DFT results

r²SCAN predicts that NiPd$_{5}$ (space group Cmmm) has a D(E) averaged from about 0.2 eV below to about 0.2 eV above E$_{F}$ of 1.220 states/eV per atom, a spin polarization P close to the Fermi level of -61.33 % and a maximum local spin moment of 1.126 μ_B. OFR2 gives V$_{4}$CuGa (space group Cmmm) a D(E) averaged from about 0.2 eV below to about 0.2 eV above E$_{F}$ of 1.345 states/eV per atom. r²SCAN predicts that Ba$_{2}$NiTeO$_{6}$ (space group Fm$\bar{3}$m) (remark: not the ground state; without LO-TO splitting) has a highest-frequency Γ mode without LO–TO splitting of 703 cm^-1. As measured, Ba2NiTeO6 (R-3m) has a highest zone-centre phonon of 750.7 cm⁻¹ (powder, Raman at ambient conditions). r2SCAN+D3(BJ) predicts that Ga$_{6}$Se$_{5}$S (space group P3m1) (+0.8% [1$\bar{1}$00] uniaxial strain) has an E$_{strain}$ of 0.462 meV/atom and a σ$_{uniaxial}$ (tensile > 0) of 0.768 GPa. GGA-PBEsol gives Si$_{2}$SO$_{3}$ (space group C2) a maximum zone-centre vibrational frequency of the computational cell of 1048 cm^-1 and an excess enthalpy over a mechanical mixture of I$\bar{4}$2d SiS$_{2}$ and I$\bar{4}$2d SiO$_{2}$ of 62.68 meV/atom. GGA-PBEsol predicts that Be$_{2}$Cd$_{3}$Se$_{5}$ (space group R3m) has a conduction-band effective mass of 0.11 mₑ. TASK predicts that 2H-SnS2 (space group P-3m1) has a calculated bandgap of 2.21 eV. Measurements on it find a band gap of 2.2 eV (2H, indirect). HSE predicts that SrGeSO$_{6}$ (space group P312) has a calculated smallest valence-to-conduction band gap at the same k-point of 5.874 eV. MACE-MPA-0 (machine-learned potential) gives Rb$_{3}$ClBr$_{2}$ (space group P$\bar{3}$m1) (remark: without LO-TO splitting) a highest-frequency Γ mode without LO–TO splitting of 137 cm^-1. r²SCAN predicts that Ca$_{6}$Pd$_{2}$SbAu$_{3}$ (space group Immm) has an average distance from Sb to its 8 nearest neighbors of 3.185 Å. Hartree-Fock predicts that RuIn$_{3}$ (space group P4$_{2}$/mnm) ((110) biaxial strain, ε$_{∥}$ = +2.4%, ε$_{⊥}$ = 0) has a calculated smallest valence-to-conduction band gap at the same k-point of 4.904 eV. r2SCAN+SOC predicts that HfZrC (space group Pmn21) has a D(E) averaged from about 0.2 eV below to about 0.2 eV above E$_{F}$ of 0.583 states/eV per atom. HSE gives MgHfZn (space group I4mm) a bulk modulus B of 72 GPa. r²SCAN gives KInP$_{2}$S$_{6}$ (space group Imm2) (remark: doubtful) a directionally averaged hole effective mass (harmonic mean) of 0.945 mₑ. GGA-PBEsol gives Zr$_{6}$CoIn$_{2}$ (space group P$\bar{6}$2m) a bulk modulus B of 108 GPa. SevenNet-l3i5 (machine-learned potential) predicts that Zr$_{2}$SiSb$_{3}$ (space group P$\bar{4}$m2) has a Hill-averaged shear modulus G$_{H}$ of 34.18 GPa, a Young's modulus (Voigt–Reuss–Hill average) of 91.09 GPa, an elastic stiffness constant C$_{11}$ of 124.1 GPa, an elastic stiffness constant C$_{12}$ of 82.86 GPa, an elastic stiffness constant C$_{13}$ of 59.41 GPa and an elastic stiffness constant C$_{33}$ of 165.2 GPa. r²SCAN gives Sc$_{3}$Pd$_{2}$Ga (space group P4/mmm) a volume per atom of 18.1 A^3/atom. HISS predicts that Hf2Zr2S3Se5 (space group P3m1) (+1.5% biaxial strain in the (0001) plane) has a calculated bandgap of 1.50 eV. HSE predicts that CaZr$_{2}$TeO$_{8}$ (space group Cmmm) (remark: without LO-TO splitting) has a highest-frequency Γ mode without LO–TO splitting of 811 cm^-1. SevenNet-0 (machine-learned potential) predicts that BaSeBr (space group Immm) has a lowest zone-center optical phonon frequency (negative if imaginary) of 37.94 cm^-1. r²SCAN gives Ca2CdWO6 (space group I4/m) (at 6 GPa) a volume per atom of 12.4 A^3/atom. PET-OMat-S (machine-learned potential) gives Al$_{5}$AsSb$_{4}$ (space group R3m) (+1% [1$\bar{1}$00] uniaxial strain) an E$_{strain}$ of 0.699 meV/atom and a σ$_{uniaxial}$ (tensile > 0) of 0.768 GPa. GGA-PBEsol predicts that MgZn$_{4}$Al$_{2}$ (space group C2/m) has a bulk modulus B of 74 GPa. HSE predicts that PrInSe$_{2}$ (space group Amm2) has a maximum local spin moment of 2.021 μ_B.